First-principles data

At the r²SCAN level, the (100) face of magnesium tin iron fluoride (MgSnFeF₆) (C2) (5.3 Å film) shows a largest spin moment on one atom of 3.443 μB.
According to r²SCAN+rVV10, the (110) surface of Fr3FeF6 (Fm-3m) (10.1 Å film) has a largest spin moment on one atom of 4.165 μB.
According to r²SCAN, lead ruthenium bismuth oxide (Pb₂RuBiO₆) (P2₁/c) (remark: not the ground state) has a largest spin moment on one atom of 1.724 μB.
At the HSE level, Mg₂Ga₂AlVS₆Se₂ (Cm) shows a largest spin moment on one atom of 1.889 μB and a median energy of the optical transitions of 7.729 eV.
According to r²SCAN+rVV10, manganese platinum fluoride (MnPtF₆) (R3̄) (remark: not the ground state) has a largest spin moment on one atom of 4.265 μB.
At the HSE level, the (110) face of zirconium molybdenum oxide (ZrMoO₄) (I4₁/amd) (7.0 Å film) (remark: doubtful: two programs disagree under PBEsol) shows a largest spin moment on one atom of 1.352 μB.
At the BEEF-vdW level, sodium lithium rhenium iodide (NaLiReI₆) (P312) (remark: not the ground state) shows a largest spin moment on one atom of 2.262 μB.
At the GGA-PBEsol level, sulfur replacing bromine in Ba₂F₂BrI (P4mm) (1 in 4) (remark: doubtful: two programs disagree under PBEsol) shows a largest spin moment on one atom of 0.784 μB.
According to B1WC, sodium cerium selenide (NaCeSe₂) (R3̄m) has a largest spin moment on one atom of 0.984 μB.
At the GGA-PBEsol level, the (112̄0) face of barium rhenium fluoride (BaReF₆) (R3̄m) (3.7 Å film) shows a largest spin moment on one atom of 1.694 μB.
At the GGA-PBEsol level, lithium replacing cadmium in francium cadmium chloride (FrCdCl₃) (Pm3̄m) (1 in 8) shows a largest spin moment on one atom of 0.043 μB.
According to HLE16, a neutral oxygen vacancy defect (site 2 of 4) in potassium tantalum niobium oxide (K₃Ta₂NbO₉) (Cmmm) (30-atom cell) has a largest spin moment on one atom of 0.714 μB.
At the BLYP level, a thin (001)-oriented layer of rubidium titanium selenide (RbTiSe₂) (about 8 Å thick (on the ordered crystal's own axes), with Te for the outermost Se) shows a largest spin moment on one atom of 0.897 μB.
At the r²SCAN level, PdBi2MnO6 (R3) (remark: not the ground state) shows a largest spin moment on one atom of 2.914 μB.
According to mBJ, rubidium copper manganese sulfide (RbCuMnS₂) (I4̄m2) has a largest spin moment on one atom of 4.183 μB.
At the r²SCAN+rVV10 level, intermetallic MnAl₃ (P4₂/mnm) shows a largest spin moment on one atom of 1.175 μB.
At the r²SCAN level, the (100) face of matlockite-type TbOCl (3.9 Å film) shows a largest spin moment on one atom of 5.841 μB.
At the rVV10 level, a sheet of Mg2VI6 (C2/m) (1 layer) shows a largest spin moment on one atom of 2.741 μB.
According to GGA-PBEsol, BaCoS₂O₈ (C2/m) has a largest spin moment on one atom of 2.597 μB.
At the HSE level, lithium barium iron nitride (LiBa₂Fe₂N₃) (C2/c) shows a largest spin moment on one atom of 2.760 μB.
According to GGA-PBEsol, potassium nickel iridium chloride (KNiIrCl₆) (P312) has a largest spin moment on one atom of 1.403 μB.
According to r²SCAN, selenium replacing bromine in potassium platinum bromide (K₂PtBr₄) (P4/mmm) (1 in 16) (remark: doubtful: the result may have an error that comes from the set-up or the analysis) has a largest spin moment on one atom of 0.370 μB.
According to r²SCAN+SOC, the (101̄0) face of rubidium lithium chromium iodide (Rb₂LiCrI₆) (P3̄m1) (6.8 Å film) has a largest spin moment on one atom of 3.210 μB.
At the DFT-LDA level, lanthanum copper bismuth oxide (La₃Cu₂BiO₈) (P4mm) shows a largest spin moment on one atom of 0.000 μB.
At the GGA-PBEsol level, magnesium chromium oxide (MgCr₂O₄) (I4₁/amd) shows a largest spin moment on one atom of 2.702 μB. Experiment gives it an ordered moment of 1.94 μB (for Cr, neutron diffraction).
According to HSE, the (100) surface of Cs2OsCl5Br (I4mm) (10.9 Å film) has a largest spin moment on one atom of 1.425 μB.
At the r²SCAN+rVV10 level, Sr2CoReO6 (P21/c) (remark: not the ground state) shows a largest spin moment on one atom of 2.572 μB.
According to r²SCAN+rVV10, a neutral selenium vacancy defect (next to 3 Mn and 1 V) in manganese vanadium selenide (MnVSe₃) (Pm) (30-atom cell) (remark: doubtful) has a largest spin moment on one atom of 4.220 μB.
According to HSE, the (101̄0) face of tin nickel fluoride (Sn₂NiF₆) (P3̄) (20.3 Å film) has a largest spin moment on one atom of 1.802 μB.
According to GGA-PBEsol, TaRu3Co2Al4 (Amm2) (remark: doubtful) has a largest spin moment on one atom of 0.131 μB.
At the HSE level, the (112̄0) face of RbFeO₆I (P312) (5.0 Å film) shows a largest spin moment on one atom of 2.946 μB.
At the PBEsol+SOC level, sodium manganese tin bromide (Na₂MnSnBr₆) (R3) shows a largest spin moment on one atom of 4.390 μB and a largest orbital moment on one atom, in size of 0.013 μB.